Ru6WNbSi4 (I4/mmm, No. 139) / WC / electronic DOS in a window of about ±0.4 eV centered on the Fermi energy 0.507 states/eV per atom
oxygen (O) (Cmcm, No. 63), at 1.5 GPa / r²SCAN+D4 / calculated lowest direct band-gap energy E_dir 1.177 eV
zinc blende cadmium sulfide / GW (G₀W₀@r²SCAN) / calculated energy gap 2.23 eV; vs measured: band gap = 2.46 eV (zincblende, 300 K, direct)
AlGa2ScN4 (I-4, No. 82) / DFT-HSE06 / effective mass of electrons 0.38 mₑ
Cd5ZnS4Te2 (P1, No. 1) / DFT-r2SCAN / volume 27.2 Å3/atom
L10 CuAu (P4/mmm, No. 123), -1.6% uniaxial strain along [001] / N12 (remark: doubtful: the k-mesh, or the interpolation on it, may be too coarse) / elastic strain energy 0.959 meV/atom / σ (uniaxial, tension positive) -0.537 GPa
Pt2Nb3Ta3 (Pmm2, No. 25) / DFT-r2SCAN / formation enthalpy -0.46 eV/atom
Sn2CdO5 (Cmcm, No. 63) / DFT-r2SCAN / volume 14.1 Å3/atom
AuAg3Se2 (R32, No. 155), +2% uniaxial strain along [11-20] / DFT-r2SCAN / volume 22.4 Å3/atom; vs measured: unstrained AuAg3Se2 (I4132): volume = 20.52 Å³/atom (diffraction)
Sc2ZrGaC (P4/mmm), on the lattice of Sc2TiGaC / HISS / calculated energy gap 0.00 eV
Ga3InP2Sb2 (C2, No. 5) / DFT-PBEsol / formation enthalpy -0.20 eV/atom
TiAuSi2 (P4/mmm) / vdW-DF3-opt1 / electronic DOS in a window of about ±0.2 eV centered on the Fermi energy 0.572 states/eV per atom / mean Fermi velocity ⟨v_F⟩ 3.914 10⁵ m/s